Calculated properties

Y4Au3Li (P4/mmm) was studied in DFT-PBEsol, where its atomic volume equals 22.9 Å^3/atom.

SnSrF6 (R-3m) was studied in PET-MAD-S 1.6+D3(BJ) (machine-learned potential), where its atomic volume equals 13.6 Å^3/atom.

Within DFT-PBEsol, NaSeO4 (P-1) is found to have an atomic volume of 14.4 Å^3/atom.

ZrFe5 (F-43m) (at 5 GPa) was studied in OFR2, where its atomic volume equals 12.5 Å^3/atom.

Within vdW-DF-cx, ScC3O6H3 (R3m) is found to have an atomic volume of 8.5 Å^3/atom.

Within DFT-r2SCAN, MgZnTe2 (P-4m2) (-0.75% biaxial strain in the (001) plane) is found to have an atomic volume of 30.9 Å^3/atom.

Within PET-OMAD-S (machine-learned potential), ZnIrMg (I4mm) is found to have an atomic volume of 14.7 Å^3/atom.

Within MS-PBEl, GaMn (Pm-3m) is found to have an atomic volume of 14.1 Å^3/atom.

Within DFT (LDA), TaHfV2N4 (Pmm2) is found to have an atomic volume of 9.7 Å^3/atom.

Within DFT-PBEsol, B3AlNSb3 (R3m) is found to have an atomic volume of 16.7 Å^3/atom.

Within DFT (LDA), TiGe2O6 (P-31m) is found to have an atomic volume of 9.5 Å^3/atom.

Within DFT-PBEsol, TiZn6O8 (Fm-3m) (-1.5% uniaxial strain along [111]) is found to have an atomic volume of 10.2 Å^3/atom.

AlZnBO4 (I-4) was studied in B1WC, where its atomic volume equals 10.0 Å^3/atom.

In5AlNi2Co4 (I4/mmm) was studied in DFT-PBEsol, where its atomic volume equals 14.1 Å^3/atom.

Within DFT-HSE06, Ir7Mn (Fm-3m) (remark: not the ground state; doubtful) is found to have an atomic volume of 14.1 Å^3/atom.

Measurements on Na3Sb (P63/mmc) find a volume of 29.48 Å³/atom (diffraction). Within PET-OMat-S (machine-learned potential), Na3As-type sodium antimonide is found to have an atomic volume of 29.9 Å^3/atom.

Within DFT-r2SCAN, La2Mn2O3Te2 (I4/mmm) (-1.6% biaxial strain in the (100) plane) is found to have an atomic volume of 19.7 Å^3/atom.

Within r2SCAN+rVV10, GeAl2ZrO6 (P-3m1) is found to have an atomic volume of 11.3 Å^3/atom.

Na2Zn2GeSn (P-6m2) was studied in DFT-HSE06, where its atomic volume equals 21.2 Å^3/atom.

Within PET-OMat-S (machine-learned potential), Al5Ir4Rh (P4/mmm) is found to have an atomic volume of 13.7 Å^3/atom.

Experiment gives AgReO4 (I41/a) a volume of 14.18 Å³/atom (297 K, diffraction). Within DFT-PBEsol, silver perrhenate (I41/a) is found to have an atomic volume of 13.5 Å^3/atom.

PtCo3Si8 (Pm-3m) was studied in PET-OMAD-S (machine-learned potential), where its atomic volume equals 13.3 Å^3/atom.

stannite HgCu2SiTe4 (-0.8% uniaxial strain along [100]) was studied in PBE0+SOC, where its atomic volume equals 28.0 Å^3/atom.

Within vdW-DF-C09, SnCd2SiAs4 (I-4) is found to have an atomic volume of 26.4 Å^3/atom.